DFT results

When GdAuSTe (space group R-3m) is calculated with MS-B86bl, the net magnetization is 1.75 Bohr magnetons per atom.
When scheelite ZrGeO₄ (+3% biaxial strain in the (001) plane) is calculated with v2-sregTM, the calculated band gap is 3.77 eV.
We ran r2SCAN meta-GGA on Al₂Mn₂Ge (space group P3̄m1) and found that its minimum optical phonon frequency ω_min at the Γ point (imaginary modes negative) is 73.90 1/cm.
We ran DFT (PBEsol) on BiCdInCl₆ (space group P312) and found that its elastic-constant Debye temperature T_D is 127.8 K.
We ran r2SCAN meta-GGA on RhPt5 (space group C2/m) (+3.6% uniaxial strain along [100]) and found that its first-shell Pt bond distance (max.) is 2.862 Å and its mean lateral strain ε_lat is -1.311 %.
We ran HSE06 hybrid DFT on Ti3Cu (space group Fm-3m) (remark: doubtful: the cells may be in different spin or electronic states, so their differences needn't come from the stated change) and found that its average DOS within approximately ±0.2 eV of the Fermi level is 0.330 states/eV per atom.
When Ag₃TiS₄ (space group P4̄3m) is calculated with MACE-MPA-0 (machine-learned potential), the heat of formation is -0.48 eV atom⁻¹.
We ran HISS on BiTa₂K₃O₉ (space group P3̄m1) (+0.75% biaxial strain in the (0001) plane) (remark: without LO-TO splitting) and found that its highest Γ-point phonon frequency is 917 1/cm.
We ran DD-RSH-CAM on PbLi₂F₆ (space group P3̄1m) and found that its calculated band gap is 8.81 eV.
When ZnSr₂O₃ (space group Immm) is calculated with SevenNet-0 (machine-learned potential), the minimum optical phonon frequency ω_min at the Γ point (imaginary modes negative) is -201.4 1/cm.
When InCo₂Cr (space group I4/mmm) is calculated with vdW-DF-cx, the calculated band gap is 0.00 eV.
We ran DD-r2SCANH on ZnMg₂O₃ (space group Cc) (+2.4% biaxial strain in the (001) plane, other dimensions held) and found that its calculated band gap is 5.48 eV.
When Pb₄Ge₂SeTe₅ (space group P3m1) is calculated with PET-OMat-S (machine-learned potential) (remark: without LO-TO splitting), the highest Γ-point phonon frequency is 157 1/cm.
We ran HSE06 hybrid DFT on NiCo₃Fe₈ (space group C2/m) and found that its heat of formation is -0.28 eV atom⁻¹.
We ran HSE06 hybrid DFT on SnIn₂CaO₆ (space group R3) (-0.75% biaxial strain in the (10-10) plane) and found that its calculated lowest direct bandgap is 3.455 eV.
When Mg2AgGaTe4 (space group I-42m) is calculated with HISS, the elastic-constant Debye temperature T_D is 192.3 K.
We ran PET-OMat-S (machine-learned potential) on ScLaCa₂ (space group P4mm) and found that its Hill shear modulus is 12.21 GPa, its Young's modulus (Voigt–Reuss–Hill average) is 31.03 GPa, its elastic stiffness constant C11 is 42.67 GPa, its elastic stiffness constant C12 is 6.40 GPa, its elastic stiffness constant C13 is 19.23 GPa and its elastic stiffness constant C33 is 28.38 GPa.
We ran HSE06 hybrid DFT on Rh₂Ru (space group Immm) and found that its calculated band gap is 0.00 eV.
We ran HSE06 hybrid DFT on Ni₃S (space group Cmcm) (remark: doubtful: it relaxed to a cell whose proportions differ from the given one's by over 8%) and found that its minimum optical phonon frequency ω_min at the Γ point (imaginary modes negative) is 93.82 1/cm.
We ran PET-OMat-S (machine-learned potential) on Mo₃V₄Ta (space group P4/mmm) (remark: without LO-TO splitting) and found that its highest Γ-point phonon frequency is 278 1/cm.
We ran r2SCAN+rVV10 on GeSb2Se4 (space group R-3m) (-2.25% uniaxial strain along [0001]) and found that its mean lateral strain ε_lat is 0.445 %.
We ran DFT (PBEsol) on In3AlN3Sb (space group R3m) and found that its heat of formation is -0.09 eV atom⁻¹.
We ran SCAN+rVV10 on Cd₂BaSb (space group P4mm) (on the lattice of BaIn2Sb) and found that its average DOS within approximately ±0.2 eV of the Fermi level is 0.475 states/eV per atom and its average electron speed at the Fermi level is 4.538 10⁵ m/s.
When MgBaS₂O₈ (space group R3̄) (+2.4% biaxial strain in the (10-10) plane) is calculated with r2SCAN meta-GGA, the strain energy E_s is 4.770 meV atom⁻¹ and the mean in-plane normal stress in the tension-positive convention is 2.408 GPa.
When BaSr3Ni4Si4 (space group I4mm) (+2.25% biaxial strain in the (100) plane) is calculated with rev-vdW-DF2 (remark: doubtful), the strain energy E_s is 4.558 meV atom⁻¹.
We ran r2SCAN meta-GGA on In₃NiCu (space group P3m1) (on the lattice of PdNiIn3) and found that its electrical resistivity at 300 K is 8.1 μΩ·cm.
We ran r2SCAN meta-GGA on SiGe (space group Imm2) (-1.6% biaxial strain in the (001) plane) (remark: without LO-TO splitting) and found that its highest Γ-point phonon frequency is 483 1/cm. As measured, Si0.5Ge0.5 (diamond-type random alloy, Fd-3m) has a highest zone-centre phonon of 490 cm⁻¹ (film, 300 K, Raman scattering).
When SnZr₂N (space group R3m) (on the lattice of Ti2SnN) is calculated with DFT (PBEsol) (remark: doubtful), the (ρλ)_c is 28.23 10⁻¹⁶ Ω m².
We ran HSE06 hybrid DFT on InAu₃ (space group Pm3̄m) and found that its minimum optical phonon frequency ω_min at the Γ point (imaginary modes negative) is 52.29 1/cm.
When TaNbCo4B4 (space group Cmmm) is calculated with RPA@r2SCAN, the heat of formation is -0.47 eV atom⁻¹.
When Al₃CuNi₄ (space group P4/mmm) is calculated with DFT (PBEsol), the minimum optical phonon frequency ω_min at the Γ point (imaginary modes negative) is 116.4 1/cm, the phonon-limited in-plane resistivity ρ_ab at room temperature is 6.646 μΩ·cm, the 300 K lattice-scattering resistivity along c is 8.259 μΩ·cm, the EPC constant λ is 0.223 and the electron MFP at room temperature is 14.80 nm.
When ordered ZnSe₀.₅Te₀.₅ (space group P4/mmm) is calculated with DFT (PBEsol) (remark: without LO-TO splitting), the highest Γ-point phonon frequency is 158 1/cm.